| Crystal | Symmetry | Case | expt. | Theory | Remark | Result |
|---|---|---|---|---|---|---|
| K2ZrWCl6 | P-3m1 | - | - | GGA-PBE | - | reciprocal of the direction-averaged inverse hole effective mass 0.288 m_0 |
| hexagonal Ca2H3PO6 | P-62m | +2.4% [0001] uniaxial strain | - | r²SCAN | - | cell volume per atom 10.6 Å³/atom |
| hexagonal La2O3 | P-3m1 | +1% biaxial strain in the (0001) plane | unstrained La2O3 (P-3m1): band gap = 5.5 eV (optical edge) | HSE | - | computed band-gap energy 5.16 eV |
| cubic Ca2PbZrO6 | Fm-3m | - | - | GGA-PBEsol | - | formation energy from the elements -2.40 eV per atom |
| HfSiO4 | Cmmm | - | - | LDA | - | reciprocal of the direction-averaged inverse hole effective mass 1.638 m_0 |
| wurtzite GaAs | P63mc | - | - | PW91 | - | lowest optical phonon frequency at Γ (imaginary shown as negative) 55.88 cm⁻¹ |
| orthorhombic AuIn2Sn2 | Aea2 | +1.5% isotropic strain within the (001) plane | - | GGA-PBEsol | - | cell volume per atom 24.5 Å³/atom |
| monoclinic Ti2SiGe3 | C2 | +1% [001] uniaxial strain | - | WC | - | D(E) averaged from about 0.2 eV below to about 0.2 eV above EF 0.373 states/eV per atom |
| rhombohedral molybdenum disulfide | - | -1% [0001] uniaxial strain | - | PBE+D3(BJ) | - | strain averaged over the two transverse directions 0.058 % |
| orthorhombic TiTaCo3Al3 | Pmm2 | pressure: 1.5 GPa | - | LDA | - | D(E) averaged from about 0.2 eV below to about 0.2 eV above EF 0.922 states/eV per atom |
| orthorhombic zirconium titanate (ZrTiO4) | Pmn21 | +1.6% (010) biaxial strain, out-of-plane dimension fixed | - | GGA-PBEsol | - | mean in-plane stress (negative in compression) 4.215 GPa |
| Ti3Ta3Al2C4 | P3m1 | - | - | rVV10 | doubtful: it includes the strain energy of another functional's geometry | formation energy from the elements -0.67 eV per atom |
| Yb2Ti2O7 | Fd-3m | - | volume = 11.68 Å³/atom (diffraction) | GGA-PBEsol | doubtful | cell volume per atom 11.2 Å³/atom |
| monoclinic Cd4SeSTe2 | Pm | - | - | GGA-PBEsol | - | G_Hill 13.81 GPa; Young's modulus E in the Hill approximation 37.75 GPa; Voigt-Reuss-Hill Poisson ratio ν_VRH 0.366; isotropic aggregate VP 3.418 km/s; polycrystalline shear wave velocity 1.570 km/s; θD from the mean sound velocity 169.1 K |
| ZrO2 | Pnma | - | ZrO2 (phase not stated): band gap = 5.8 eV (gate oxide) | HSE06@PBE | - | computed band-gap energy 6.23 eV |
| orthorhombic HfZrTi2Se8 | Pmm2 | +1% isotropic strain within the (001) plane | - | GFN1-xTB (tight binding) | - | E_strain 2.241 meV/atom; mean in-plane stress (negative in compression) 1.472 GPa |
| trigonal Cd5SnS2Se4 | P3m1 | - | - | GGA-PBEsol | - | formation energy from the elements -0.49 eV per atom |
| tetragonal silica (SiO2) | I41/amd | +4.5% (100) biaxial strain, out-of-plane dimension fixed | - | non-SCC DFTB (tight binding) | - | E_strain 64.88 meV/atom; mean in-plane stress (negative in compression) 25.42 GPa |
| BaTiO3 | Amm2 | -1.5% uniaxial strain along [010] | - | PET-OMat-S (machine-learned potential) | - | E_strain 1.625 meV/atom; uniaxial stress (+ tensile, − compressive) -2.612 GPa |
| yttrium(III) selenide (Y2Se3) | - | atomically thin sheet | - | MS2 | - | IP 6.97 eV |
| tetragonal BaCaMn2Bi4 | P4mm | - | - | SevenNet-l3i5 (machine-learned potential) | not the ground state; without LO-TO splitting | highest Γ-point phonon frequency 128 cm⁻¹ |
| hexagonal AuHg3 | P63/mmc | - | - | SevenNet-l3i5 (machine-learned potential) | doubtful: it includes the strain energy of another functional's geometry | formation energy from the elements 0.14 eV per atom |
| 3R graphite (carbon) | - | initial structure: C2/m | a = 2.46, c = 10.1 Å (graphite, rhombohedral (β)); C (lonsdaleite (hexagonal diamond), P63/mmc): density = 3.51 g/cm³ (calculated density) | rev-vdW-DF2 | - | density 2.297 g/cm3; nearest-neighbor distance averaged over all atoms 1.424 angstrom; a 2.466 angstrom; unit cell dimension c 9.893 angstrom; minimum pair distance r_min around C sites 1.424 angstrom |
| GeO2 | C2/c | +0.8% biaxial strain in the (001) plane | - | GGA-PBE | - | distance from germanium to the furthest atom in its first coordination sphere 1.770 angstrom; relative change in the (001) interplanar spacing -0.104 % |